DFT results

[PBE] BiSb3SeTe5 in Cm, (010) surface, 4.3 Å film: ionization energy = 5.0 eV
[PBEsol] TiSiO4 in #13, (0 0 1) slab, 8.9 Å thick film: ionization energy = 6.0 eV
[PBE] Mg2AsI in #160, (11-20) slab, 11.0 Å thick film: ionization energy = 4.9 eV
[PBE] SrCdGeTe4, (100) surface slab, ≈13-Å-thick layer, indices in the ordered crystal's lattice basis: ionization energy = 5.4 eV
[revPBE] ZrO2 in #29, (1 0 0) slab, 10.6 Å thick film: ionization energy = 6.7 eV
[PBEsol] GeSi3H, 2D sheet, F substitution at the outermost H sites: ionization energy = 6.8 eV
[r2SCAN] tetragonal HfO2, (1 0 0) slab, 7.2 Å thick film: ionization energy = 6.1 eV
[PBE+D3(BJ)] 3R-WS2 in R3m, sheet, 4 layers (remark: doubtful): ionization energy = 4.9 eV; vs measured: WS2 (R3m): ionisation energy 5.74 eV (film, 1 layer)
[LDA] InGaPSb in R3m, (11-20) surface, 4.2 Å film: ionization energy = 5.3 eV
[PBE0@PBE] Ta2O5 in #65, (0 1 0) slab, 13.0 Å thick film: ionization energy = 7.2 eV
[PBEsol] RbKCl2 in R-3m, (11-20) surface, 9.0 Å film: ionization energy = 5.8 eV
[HSE06@PBE] 2H-WTe2, 2D sheet, 1-layer: ionization energy = 4.8 eV
[r2SCAN] TiSe2, Zr_Ti defect in a sheet, 1 out of 12: ionization energy = 5.5 eV
[LDA] Hg5SSe4 in R3m, (11-20) surface, 8.6 Å film: ionization energy = 5.5 eV
[PW91] cassiterite (SnO2), (1 0 0) slab, 11.9 Å thick film: ionization energy = 8.1 eV; vs measured: SnO2 (P42/mnm): ionisation energy 7.9 eV (valence band maximum relative to vacuum)
[rev-vdW-DF2] germanane (GeH) in #164, 2D sheet, N = 3 layers: ionization energy = 5.1 eV
[r2SCAN] Si in C2/m, (001) surface, 4.7 Å film, hydrogen-capped: ionization energy = 5.4 eV
[PBE] Pb2SSe in #166, (11-20) slab, 4.3 Å thick film: ionization energy = 4.8 eV
[rev-vdW-DF2] TlI in Cmcm, sheet, 2 layers: ionization energy = 5.3 eV; vs measured: TlI (Cmcm): ionisation energy 5.6 eV (p-type)
[r²SCANh] KAgSb2S4 in #5, (1 0 0) slab, 6.8 Å thick film: ionization energy = 5.3 eV
[r²SCAN+rVV10] Hg2SeTe in #160, (11-20) slab, 11.2 Å thick film: ionization energy = 5.2 eV
[PBEsol] HfPt2S6 in #162, 2D sheet, 1-layer: ionization energy = 6.1 eV
[PBEsol] marcasite-type FeP2, (0 1 0) slab, 16.8 Å thick film (remark: doubtful): ionization energy = 5.2 eV
[HSE06@PBE] SnSi2 in #44, (0 1 0) slab, film thickness: 6.2 Å, termination: H: ionization energy = 5.2 eV
[PBE] cubic CdS in #216, (1 1 0) slab, 16.8 Å thick film: ionization energy = 6.0 eV; vs measured: CdS (phase not stated): ionisation energy 6.7 eV (single crystal, (110) face, 1x1 surface)
[r2SCAN] wurtzite BP, (10-10) slab, 11.0 Å thick film: ionization energy = 5.1 eV
[PBE] ZnSiN2 in #156, (11-20) slab, 7.7 Å thick film: ionization energy = 5.2 eV
[PBE+D3(BJ)] MgZnO2 in R3m, (11-20) surface, 9.7 Å film: ionization energy = 5.2 eV
[rVV10] InGaSe2 in Pm, sheet, 2 layers: ionization energy = 5.7 eV
[PBE+D3(BJ)] BiSbSe2Te in #160, 2D sheet, N = 3 layers (remark: doubtful): ionization energy = 5.5 eV
[PBE] TiWO5 in #31, (1 0 0) slab, 9.4 Å thick film: ionization energy = 6.2 eV
[r²SCAN+rVV10] AgCl, (001) surface slab, thickness ≈ 11 Å, Na substituted for the outermost Ag: ionization energy = 4.8 eV